We ran DFT-r2SCAN on HfTiCN (R3m) and found that its cell volume per atom is 11 A^3/atom. When CsCl-type ScAl (+4.5% isotropic strain within the (111) plane) is calculated with DFT-PBE, the cell volume per atom is 21 A^3/atom. We ran PET-MAD-S 1.6 (machine-learned potential) on MgGeN₂ (R-3m, no. 166) (under uniaxial strain of -1.6% in the [0001] direction) and found that its cell volume per atom is 9 A^3/atom. We ran DFT-PBE on Mn2SSe (R-3m) (+1.5% biaxial strain in the (0001) plane) and found that its cell volume per atom is 18 A^3/atom. We ran PBE+D3(BJ) on 1T-SnSe₂ (at a pressure of 8 GPa) and found that its cell volume per atom is 22 A^3/atom. As measured, SnSe2 (P-3m1) at ambient pressure has a volume of 25.74 Å³/atom (diffraction). We ran PET-MAD-S 1.6+D3(BJ) (machine-learned potential) on 4H-ZnS (-3% isotropic strain within the (0001) plane) and found that its cell volume per atom is 19 A^3/atom. Experimentally, unstrained ZnS (4-layer polytype, P63mc) has a volume of 19.81 Å³/atom (diffraction). We ran SevenNet-l3i5 (machine-learned potential) on TiAlO₃ (R3c, no. 161) and found that its cell volume per atom is 10 A^3/atom. We ran DFT-PBEsol on Li₃Fe₃NiO₈ (R-3m, no. 166) (remark: doubtful) and found that its cell volume per atom is 8 A^3/atom. When TaWAs₂ (Pmm2, no. 25) (-1.2% isotropic strain within the (100) plane) is calculated with DFT-r2SCAN, the cell volume per atom is 17 A^3/atom. We ran DFT-r2SCAN on LuS (F-43m, no. 216) and found that its cell volume per atom is 26 A^3/atom. In experiments on LuS (Fm-3m), the volume is 19.12 Å³/atom (diffraction). We ran PBE+D3(BJ) on HfTe₂ (P-3m1, no. 164) and found that its cell volume per atom is 29 A^3/atom. When omega-Ta (P6/mmm) is calculated with PET-OMat-S (machine-learned potential), the cell volume per atom is 19 A^3/atom. In experiments on Ta (P-421m), the volume is 18.34 Å³/atom (diffraction).